First-principles data

[PET-OMAD-S (machine-learned potential)] AuI₇Pb₂ (P-1): lowest q = 0 optical phonon frequency ν_opt (minus sign if imaginary) = 25.12 cm⁻¹
[MACE-MPA-0 (machine-learned potential)] AlV₅ (Cmmm): atomic volume = 14 Å^3/atom
[EAM (force field)] Mo₆Ta (11-20) surface (R-3), film 17.6 angstroms in thickness: γ_surf = 2.4 J/m²
[r²SCAN+rVV10] Au₂Ca₄Ge (R-3m) (remark: doubtful: it includes the strain energy of another functional's geometry): E_form = -0.7 eV per atom
[r2SCAN] RuTa₅ (110) surface (C2/m), film 9.2 angstroms in thickness: γ_surf = 3.0 J/m²
[LDA] Co₅Fe₄ (110) surface (I4/mmm), film 11.9 angstroms in thickness: electron work function = 4.9 eV
[optPBE-vdW] LaHf2Ir2 (I4/mmm), Pt substituting for Ir, 10% Pt: D(E) averaged from about 0.4 eV below to about 0.4 eV above EF = 0.792 states/eV per atom
[r2SCAN] PbPd₄Sc₄Sn (P4/m): D(E) averaged from about 0.4 eV below to about 0.4 eV above EF = 0.481 states/eV per atom, excess enthalpy over a mechanical mixture of P4/mbm Sc₂Pd₂Sn and P4/mbm Sc₂Pd₂Pb = -0.905 meV/atom
[MEAM (force field)] Co₂Pt₃ (I4/mmm): compression modulus = 239 GPa
[HSE06] AlIn₂Sc₅ (100) surface (I4/mmm), film 6.7 angstroms in thickness: electron work function = 3.4 eV
[r²SCAN+rVV10] cotunnite HfO₂, Ru replacing Hf (Ru_Hf), 1/8 substitution (remark: doubtful): calculated width of the largest electronic gap close to EF = 1.052 eV; vs measured: undoped HfO2 (amorphous): band gap = 5.7 eV (electron energy loss spectroscopy)
[PBEsol] AsCuSr (11-20) surface (P-6m2), film 6.2 angstroms in thickness: calculated band-gap energy = 0.0 eV
[HSE06] CuLaO₂ (P6₃/mmc), Ni replacing Cu (Ni_Cu), 1/8 substitution: calculated electronic gap between occupied and empty levels = 1.962 eV, total spin magnetic moment of the cell = 1 Bohr magnetons, max. atomic spin moment ms = 0.957 Bohr magnetons
[SevenNet-l3i5 (machine-learned potential)] chalcopyrite As₂CdSi (I-42d): Voigt–Reuss–Hill shear modulus = 19.70 GPa, modulus of elasticity (Hill average) = 53.02 GPa, elastic stiffness constant C11 = 77.81 GPa, elastic stiffness constant C12 = 50.00 GPa, elastic stiffness constant C13 = 48.55 GPa, elastic stiffness constant C33 = 67.05 GPa
[r2SCAN] Nb₂PtSe₆ (C2/m), neutral Se vacancy (V_Se) (site 3 of 3), 27-atom supercell, referenced to the pure elements (remark: doubtful: it includes the strain energy of another functional's geometry): defect formation enthalpy ΔHf = 1.7 eV
[HSE06] NaO₄S (001) surface (P-1), film 5.8 angstroms in thickness: calculated minimum direct band gap = 6.788 eV
[r2SCAN] columbite O₂Ti, Sc replacing Ti (Sc_Ti), 1/16 substitution: calculated width of the largest electronic gap close to EF = 3.097 eV, calculated electronic gap between occupied and empty levels = 0.000 eV; vs measured: O2Ti (Pbcn): band gap = 3.18 eV (powder, nanostructure, valence-loss EELS and UV-VIS diffuse reflectance)
[PBEsol+DMFT] NiSc₃Zn₂ (010) surface (Cmmm), film 6.9 angstroms in thickness: largest paramagnetic-state d-shell local moment at long times = 0.117 Bohr magnetons, maximum instantaneous local moment of a d shell = 1.039 Bohr magnetons, quasiparticle mass renormalization = 1.062
[LDA] La₈P₄S₃ (C2/m), neutral La vacancy (V_La) (next to 3 P and 3 S), 30-atom supercell, referenced to the pure elements (remark: doubtful: it includes the strain energy of another functional's geometry): defect formation enthalpy ΔHf = 4.6 eV
[PBEsol] AuCl₄K (P2₁/c), Mg replacing Au (Mg_Au) (site 1 of 2), 1/4 substitution: lattice constant a = 8.551 Å, b-axis lattice constant = 6.290 Å, length of lattice vector c = 12.52 Å, average nearest-neighbor distance at the 4-coordinate dopant site = 2.447 Å, relative variation of the volume per atom = -0.221 %
[PBEsol] AlCZr₂ (11-20) surface (R-3m), film 9.9 angstroms in thickness: γ_surf = 2.3 J/m²
[MACE-MPA-0 (machine-learned potential)] Co₂Ga₂Sr (100) surface (P4/nmm), film 6.2 angstroms in thickness: γ_surf = 1.0 J/m²
[PBEsol] Pt₄Sb₄Zr₃ (I-42m), neutral Sb vacancy (V_Sb) (8-fold site), supercell of 33 atoms: calculated electronic gap between occupied and empty levels = 0.000 eV
[r²SCAN+D3(BJ)] TiCu2Ga (Fm-3m), Zn substituting for Cu, 1 in 16: D(E) averaged from about 0.4 eV below to about 0.4 eV above EF = 0.409 states/eV per atom
[r2SCAN] Al₄GeN₆Zn (Cm), neutral Zn antisite on the Al site (Zn_Al) (site 2 of 2), supercell of 36 atoms: total spin magnetic moment of the cell = 1 Bohr magnetons, max. atomic spin moment ms = 0.191 Bohr magnetons
[vdW-DF3-opt1] Ga₄In₂S₃Te₃ (Cm), sheet, 2 monolayers: calculated band-gap energy = 0.9 eV
[r2SCAN] AuCuHfZn (F-43m): atomic volume = 16 Å^3/atom
[LDA] AsP₂Ta₃ (11-20) surface (P-6m2), film 9.9 angstroms in thickness: calculated band-gap energy = 0.0 eV
[PET-OMat-S (machine-learned potential)] Ga₁₉N₉P₁₂Pb₂ (P1), dopants on mutually distant sites (remark: doubtful: the cells may differ in a second way, such as a distortion that only some of them made, so their differences needn't come from the stated change): E(pair) − E(isolated defects) = -0.199 eV
[r²SCAN+D3(BJ)] Hf₂S₃Se₃Zr (P31m), sheet, layer number N = 1 (remark: doubtful): ionization energy = 6.2 eV
[PBEsol] LaNi₂ScSi₂, (11-20) film, approximately 8 Å thick, indexed in the ordered unit cell, with Lu on the outermost La sites: electron work function = 4.2 eV
[r²SCAN+rVV10] FeSiTi (P-62m), neutral Fe vacancy (V_Fe), supercell of 27 atoms: D(E) averaged from about 0.4 eV below to about 0.4 eV above EF = 0.663 states/eV per atom, spin polarization near EF = -9.18 %, total spin magnetic moment of the cell = 10.93 Bohr magnetons, max. atomic spin moment ms = 1.987 Bohr magnetons